Cs$_{2}$RbKO$_{4}$ (P-6m2), temperature: 300 by PET-OMAD, anharmonic (SCPH), static frequency at 300 K (on a structure that the potential relaxed and DFT didn't) => static SCPH frequency of the lowest zone-center optical mode at 300 K using an MLIP 37 cm⁻¹
LiDyO$_{2}$ (P2$_{1}$/c) by r2SCAN => high-frequency dielectric constant 3.49, lowest optical phonon frequency 95 cm⁻¹, highest phonon frequency at Γ with the non-analytical term correction 710 cm⁻¹, vibrational frequency of lithium moving in phase with its own copies 431 cm⁻¹
NaZnNi$_{3}$O$_{5}$ (P-1) by r2SCAN => largest atom-resolved magnetic moment 1.60 μ_B, saturation magnetisation μ_0M_s 0.00 T, E(lowest non-FM order) − E(FM) -54 meV per magnetic atom
orthorhombic barium dihydride by r²SCAN+rVV10, averaged at 300 K => avg. m$_{h}$* 1.45 m0
RaPb$_{2}$As$_{2}$ (R-3m) by r²SCAN+rVV10 => magnetic moment 0.00 μB/atom
NaBaCoH$_{6}$ (F-43m) by r2SCAN => static dielectric constant ε$_{0}$ 9.3
SrSc$_{2}$ZrS$_{6}$ (P-31m), temperature: 300 by Boltzmann equation in PET-OMAD (on a structure that the potential relaxed and DFT didn't) => directionally averaged lattice contribution to the thermal conductivity at 300 K (MLFF + BTE) 3.20 W/(m K), lattice thermal conductivity along the most conductive direction at 300 K from the Boltzmann transport equation with a machine-learned potential 3.90 W/(m K), Boltzmann-transport lattice thermal conductivity κ$_{l}$ along the poorest-conducting direction at 300 K from a machine-learned force field 1.90 W/(m K), κ$_{L}$,max/κ$_{L}$,min at 300 K (MLIP, BTE) 2.01, MLIP-BTE average κ$_{lat}$ at 300 K with no isotope scattering 3.20 W/(m K), mean ratio of phonon linewidth to phonon frequency at 300 K from the Boltzmann equation with MLIP force constants 2.5 %
delafossite silver chromium dioxide (R-3m) by r²SCAN+U+rVV10 => ρ 6.74 g/cm^3, formation energy with respect to competing phases -80 meV/atom [experiment: density 6850 kg/m³]
Mg3Ga4Se4S5 (P-3m1) by HSE06 => calculated energy band gap 2.41 eV
BaSbF (P4/nmm) by r²SCAN+rVV10 => calculated energy band gap 0.00 eV
ThTe$_{2}$I$_{2}$ (C2/m) by r²SCAN+D4 => average volume per atom 41.0 Å3/atom [experiment: volume 39.44 Å³/atom (diffraction)]
Ca3SnF4 (P4/mmm) by r²SCAN+rVV10 => ρ 3.76 g/cm^3, formation energy with respect to competing phases 29 meV/atom, atomization energy per atom 5.09 eV/atom, DOS at the Fermi level 0.15 per eV per atom
NaTl2GaF6 (P21) by r2SCAN => ρ 6.39 g/cm^3, formation energy with respect to competing phases 61 meV/atom, atomization energy per atom 3.89 eV/atom
SrZnNBr (Cmcm), temperature: 300 by r2SCAN => r2SCAN BTE 4ph share of heat-carrying phonon scattering at T = 300 K 17 %, thermal-conductivity-weighted median phonon mean free path at 300 K from r2SCAN BTE calculations 22.8 nm
Nb$_{2}$O (P-31m) by r2SCAN => average volume per atom 13.7 Å3/atom
tetragonal BaNi2As2 (I4/mmm) by r2SCAN => solar absorptance of a flat surface 49 %, plasmonic quality factor −ε$_{1}$/ε$_{2}$ at 633 nm 0.00, reflectance at 633 nm 40 %, daylight transmittance at a film thickness of 10 nm 48 %, difference in %R between polarizations (λ = 633 nm) 7 points, ratio of the second-largest to the largest principal plasma energy 1